C10H11NOS (P-1): calculated and measured properties

Volume
- calculated, r2SCAN+rVV10: 8.81 Å³/atom
- lab: 9.58 Å³/atom (298 K, diffraction)